Within PBEsol, tetragonal Ga5HfSc2 in I4mm is found to have a unit-cell edge length a of 6.274 angstrom, a c lattice constant of 7.107 angstrom, a ρ of 7.324 g/cm3 and a mean nearest-neighbour distance of 2.697 angstrom.
Within r2SCAN+rVV10, Sn2O3 in R-3 (-1.2% biaxial strain in the (0001) plane) is found to have a unit-cell edge length a of 5.250 angstrom, a c lattice constant of 20.86 angstrom, a ρ of 5.712 g/cm3, a mean nearest-neighbour distance of 2.071 angstrom, a d_min(Sn–first shell) of 2.055 angstrom and a distance from tin to the furthest atom in its first coordination sphere of 2.133 angstrom.
Within HSE06, SiSn in P-6m2 is found to have a unit-cell edge length a of 4.227 angstrom, a c lattice constant of 6.978 angstrom, a ρ of 4.516 g/cm3, a mean nearest-neighbour distance of 2.483 angstrom, a d_min(Si–first shell) of 2.368 angstrom and a distance from silicon to the furthest atom in its first coordination sphere of 2.597 angstrom.
Within r2SCAN, orthorhombic Al3CuRu2 in Cmmm is found to have a unit-cell edge length a of 4.126 angstrom, a unit cell dimension b of 12.50 angstrom, a c lattice constant of 3.050 angstrom, a ρ of 7.319 g/cm3, a mean nearest-neighbour distance of 2.537 angstrom and a d_min(Al–first shell) of 2.504 angstrom.
tetragonal AgAuSc in I4mm was studied in r2SCAN, where its unit-cell edge length a equals 3.540 angstrom, its c lattice constant equals 8.809 angstrom, its ρ equals 10.53 g/cm3, its mean nearest-neighbour distance equals 2.871 angstrom and its avg. distance from Au to its 10 NNs equals 2.904 angstrom.
Within PBEsol, orthorhombic ZnFe3 in Cmmm (remark: doubtful) is found to have a unit-cell edge length a of 3.479 angstrom, a unit cell dimension b of 3.481 angstrom, a c lattice constant of 7.253 angstrom, a ρ of 8.805 g/cm3, a mean nearest-neighbour distance of 2.440 angstrom and an avg. distance from Zn to its 12 NNs of 2.550 angstrom.
K2PtS2 in Immm was studied in PBEsol, where its unit-cell edge length a equals 3.607 angstrom, its unit cell dimension b equals 6.988 angstrom, its c lattice constant equals 9.381 angstrom, its ρ equals 4.739 g/cm3 and its mean nearest-neighbour distance equals 2.707 angstrom. In experiments on it, a = 3.59, b = 7.08, c = 9.37 Å (diffraction, on the paper's own axes).
TeO3 in R-3c (+3% uniaxial strain along [0001]) was studied in r2SCAN, where its unit-cell edge length a equals 4.874 angstrom, its c lattice constant equals 13.45 angstrom, its ρ equals 6.322 g/cm3, its mean nearest-neighbour distance equals 1.921 angstrom, its d_min(Te–first shell) equals 1.921 angstrom and its distance from tellurium to the furthest atom in its first coordination sphere equals 1.921 angstrom. In the lab, unstrained TeO3 (R-3c) shows a = 4.901, c = 13.03 Å (powder X-ray diffraction) and a density of 5.07 g/cm³.
trigonal Au2LaSrP2 in P-3m1 (-1.2% strain applied along the [11-20] axis) was studied in r2SCAN, where its unit-cell edge length a equals 4.296 angstrom, its c lattice constant equals 8.608 angstrom, its ρ equals 8.304 g/cm3, its mean nearest-neighbour distance equals 2.726 angstrom, its d_min(La–first shell) equals 3.197 angstrom and its distance from lanthanum to the furthest atom in its first coordination sphere equals 3.292 angstrom.
Within r2SCAN, tetragonal InHg2AgSe4 in I-42m (biaxial ε∥ = -1%, (001) plane) is found to have a unit-cell edge length a of 6.106 angstrom, a c lattice constant of 12.30 angstrom, a ρ of 6.805 g/cm3, a mean nearest-neighbour distance of 2.630 angstrom, a d_min(Ag–first shell) of 2.639 angstrom and a distance from silver to the furthest atom in its first coordination sphere of 2.639 angstrom.
Within r2SCAN, trigonal NbTa2SiC4 in P3m1 is found to have a unit-cell edge length a of 3.296 angstrom, a c lattice constant of 11.21 angstrom, a ρ of 8.364 g/cm3 and a mean nearest-neighbour distance of 2.009 angstrom.
Within r2SCAN+D3(BJ), trigonal Pt2ZrSSe5 in P3m1 is found to have a unit-cell edge length a of 3.706 angstrom, a c lattice constant of 16.56 angstrom, a ρ of 7.657 g/cm3 and a mean nearest-neighbour distance of 2.545 angstrom.
AgIn2AsS2 in I-4m2 (at 1 GPa) was studied in r2SCAN, where its unit-cell edge length a equals 4.149 angstrom, its c lattice constant equals 17.77 angstrom, its ρ equals 5.175 g/cm3 and its mean nearest-neighbour distance equals 2.529 angstrom.
tetragonal AgTi2ZrN in P4/mmm (-1% strain applied along the [110] axis) was studied in r2SCAN, where its unit-cell edge length a equals 4.140 angstrom, its c lattice constant equals 4.459 angstrom, its ρ equals 6.711 g/cm3, its mean nearest-neighbour distance equals 2.269 angstrom, its d_min(Ag–first shell) equals 2.907 angstrom and its distance from silver to the furthest atom in its first coordination sphere equals 3.042 angstrom.
Within PBEsol, K2PbSnBi2 in P3m1 is found to have a unit-cell edge length a of 4.542 angstrom, a c lattice constant of 12.88 angstrom, a ρ of 5.934 g/cm3 and a mean nearest-neighbour distance of 3.200 angstrom.
Within r2SCAN, orthorhombic AlAgS2 in Pna2_1 (at a pressure of 4 GPa) is found to have a unit-cell edge length a of 6.438 angstrom, a unit cell dimension b of 7.875 angstrom, a c lattice constant of 6.384 angstrom, a ρ of 4.083 g/cm3, a mean nearest-neighbour distance of 2.288 angstrom and a d_min(S–first shell) of 2.222 angstrom. As measured, AlAgS2 (chalcopyrite, I-42d) at ambient pressure has a density of 3.94 g/cm³.
Within r2SCAN, orthorhombic NiNb5 in Cmmm (biaxial ε∥ = -2%, (001) plane) is found to have a unit-cell edge length a of 4.480 angstrom, a unit cell dimension b of 13.05 angstrom, a c lattice constant of 3.376 angstrom, a ρ of 8.803 g/cm3, a mean nearest-neighbour distance of 2.706 angstrom and a d_min(Ni–first shell) of 2.705 angstrom.
rhombohedral OsThH6 in R-3m (at a pressure of 4 GPa) was studied in r2SCAN, where its unit-cell edge length a equals 4.503 angstrom, its c lattice constant equals 11.44 angstrom, its ρ equals 10.62 g/cm3, its mean nearest-neighbour distance equals 1.778 angstrom, its d_min(H–first shell) equals 1.679 angstrom and its distance from hydrogen to the furthest atom in its first coordination sphere equals 1.679 angstrom.
Within r2SCAN, trigonal Cd2MgSSe2 in P3m1 is found to have a unit-cell edge length a of 3.915 angstrom, a c lattice constant of 9.612 angstrom, a ρ of 5.716 g/cm3 and a mean nearest-neighbour distance of 2.744 angstrom.
orthorhombic AuCs in Cmcm was studied in r2SCAN, where its unit-cell edge length a equals 5.058 angstrom, its unit cell dimension b equals 12.71 angstrom, its c lattice constant equals 5.008 angstrom, its ρ equals 6.809 g/cm3 and its mean nearest-neighbour distance equals 3.270 angstrom. Measurements on AuCs (CsCl type, Pm-3m) find a density of 7.065 g/cm³.
monoclinic AuMgKSe2 in P2/c was studied in r2SCAN, where its unit-cell edge length a equals 7.340 angstrom, its unit cell dimension b equals 5.654 angstrom, its c lattice constant equals 6.934 angstrom, its ρ equals 5.008 g/cm3, its mean nearest-neighbour distance equals 2.651 angstrom and its β (conventional cell) equals 105.4 degrees.
Within r2SCAN, monoclinic AgSbS in C2/m (at a pressure of 4.5 GPa) is found to have a unit-cell edge length a of 7.097 angstrom, a unit cell dimension b of 4.354 angstrom, a c lattice constant of 8.540 angstrom, a ρ of 6.588 g/cm3, a mean nearest-neighbour distance of 2.489 angstrom and a d_min(Sb–first shell) of 2.489 angstrom.
Ba2CuO2F in R-3m (-1% biaxial strain in the (0001) plane) was studied in r2SCAN, where its unit-cell edge length a equals 4.182 angstrom, its c lattice constant equals 25.47 angstrom, its ρ equals 5.027 g/cm3, its mean nearest-neighbour distance equals 2.230 angstrom, its d_min(Cu–first shell) equals 1.790 angstrom and its distance from copper to the furthest atom in its first coordination sphere equals 1.790 angstrom.
Mg2STe in I-42d was studied in r2SCAN, where its unit-cell edge length a equals 6.066 angstrom, its c lattice constant equals 11.99 angstrom, its ρ equals 3.135 g/cm3 and its mean nearest-neighbour distance equals 2.549 angstrom.